First-principles data

With PET-OMat-S (machine-learned potential), we obtain for La2Ag5PtAl4 (Cmmm) a bulk elastic modulus of 83 GPa.
Calculations on LaAlGe2 (P-3m1) with PET-MAD-S 1.6 (machine-learned potential) yield a bulk elastic modulus of 64 GPa.
With SevenNet-0+D3(BJ) (machine-learned potential), we obtain for orthorhombic Ba4BiAsO8 (Cmmm, No. 65) a bulk elastic modulus of 92 GPa.
With PET-OMat-S (machine-learned potential), we obtain for cubic Nb2CrMn (Fm-3m, No. 225) a bulk elastic modulus of 201 GPa.
With HISS, we obtain for ZrVRu2 (Fm-3m) a bulk elastic modulus of 238 GPa.
With GGA-PBEsol, we obtain for tetragonal CdHg2Zn2Se5 (I-4m2, No. 119) a bulk elastic modulus of 56 GPa.
Calculations on cubic HfAuAl (F-43m, No. 216) with DFT-LDA yield a bulk elastic modulus of 144 GPa.
Calculations on monoclinic W2TaMo3 (P2/m, No. 10) with SevenNet-0 (machine-learned potential) yield a bulk elastic modulus of 258 GPa.
With PET-OMat-S (machine-learned potential), we obtain for rhombohedral Sc2Cu3Ga (R-3m, No. 166) a bulk elastic modulus of 98 GPa.
Calculations on Mg3InGe8 (R-3m) with MACE-MPA-0 (machine-learned potential) yield a bulk elastic modulus of 47 GPa.
With vdW-DF2, we obtain for MgY2Zn (P4/mmm) a bulk elastic modulus of 46 GPa.
Calculations on orthorhombic Hf3TiIr4 (Imm2, No. 44) with PET-OMat-S (machine-learned potential) yield a bulk elastic modulus of 192 GPa.
With HSE, we obtain for hexagonal Mo4SnPN2 (P-6m2, No. 187) a bulk elastic modulus of 212 GPa.
Calculations on BaNiZnAl2 (I4mm) with r²SCAN yield a bulk elastic modulus of 42 GPa.
Calculations on Ga3NPAs (P3m1) with PET-OMat-S (machine-learned potential) yield a bulk elastic modulus of 79 GPa.
Calculations on KCdP (P4/nmm) with GGA-PBEsol yield a bulk elastic modulus of 33 GPa.
Calculations on CdLaPt2Al2 (P-3m1) with SevenNet-l3i5 (machine-learned potential) yield a bulk elastic modulus of 100 GPa.
Calculations on Pd9In2Sn (P-3m1) with GGA-PBEsol yield a bulk elastic modulus of 175 GPa.
With PET-OMAD-S (machine-learned potential), we obtain for trigonal Ru3CuAl2 (P3m1, No. 156) a bulk elastic modulus of 187 GPa.
Calculations on tetragonal LaCrO4 (I4_1/a, No. 88) with GGA-PBEsol yield a bulk elastic modulus of 136 GPa.
With GGA-PBEsol, we obtain for monoclinic Cu3AuAg8 (C2/m, No. 12) a bulk elastic modulus of 133 GPa.
Calculations on triclinic Na2LiInBr4Cl2 (P1, No. 1) with GGA-PBEsol yield a bulk elastic modulus of 13 GPa.
Calculations on tetragonal MgAgZn2 (I-4m2, No. 119) with PET-OMat-S (machine-learned potential) yield a bulk elastic modulus of 65 GPa.
Calculations on hexagonal Li3P with GGA-PBEsol yield a bulk elastic modulus of 42 GPa. As measured, it has a bulk modulus of 30 GPa (hexagonal Na3As-type, powder, 300 K, XRD pressure-volume data).